Compound	Space group	Theory	Formation energy [eV atom⁻¹]	experiment
Fe3Al2Si3O12	Ia-3d	r²SCAN0	-2.82	formation enthalpy -5265.5 kJ/mol (almandine, 298 K, assessed for consistency with phase equilibria)
K3B6O10Br	R3m	BLYP	-2.46	-
LuIr2	Fd-3m	AM05	-0.74	-
RbPb2Br5	I4/mcm	r²SCAN	-1.33	-
alpha-B6O	-	LDA	-0.80	-
RhGa3	P42/mnm	r²SCAN+D3	-0.43	formation enthalpy -179 kJ/mol (by direct synthesis calorimetry)
Ba2B6O9(OH)4	P21	revPBE	-2.13	-
AuCu3-type LuPt3	-	revPBE	-1.01	-
Cs2MgSn3Se8	P212121	r²SCAN+D4	-0.88	-
inverse spinel Fe2TiO4	Imma	RPBE	-1.69	Fe2TiO4 (spinel, Fd-3m): formation enthalpy -356 kcal/mol (298 K)
B2 ScAg	Pm-3m	AM05	-0.29	formation enthalpy -52.5 kJ/mol
YAg	Pm-3m	LAK	-0.18	formation enthalpy -53.6 kJ/mol
full-Heusler Ru2TiSn	-	optB88-vdW	-0.55	-
weissbergite (TlSbS2)	P-1	r²SCAN0	-0.43	-
NaI	Fm-3m	HSE06, corrected for spin-orbit coupling	-1.40	formation enthalpy -288 kJ/mol, or -1.49 eV/atom (298 K)
ottemannite Sn2S3	Pnma	r²SCAN0	-0.48	formation enthalpy -263.59 kJ/mol (298 K)
BiVO2(SeO3)2	P21/c	PBE0	-1.32	-
rock-salt VO	-	revTPSS	-1.83	formation enthalpy -440 kJ/mol (298 K)
full-Heusler Pd2HfIn	-	PET-OMat (a learned potential that was trained on PBE), at its own relaxed structure and not DFT's	-0.68	-
cubic BaZrO3	Pm-3m	HSE06+D3	-3.53	formation enthalpy -1780 kJ/mol, or -3.68 eV/atom (cubic perovskite, powder, 298.15 K, emf third-law analysis combined with binary oxide data)
BaY2ZnO5	Pnma	PBE0	-3.01	-
farringtonite Mg3(PO4)2	-	PET-OMat (a learned potential that was trained on PBE), at its own relaxed structure and not DFT's	-2.63	formation enthalpy -3745.1 kJ/mol (farringtonite, 298.15 K)
Li2ZrF6	P-31m	RPBE	-3.33	-
MoSi2-type Hf2Cu	I4/mmm	AM05	-0.15	-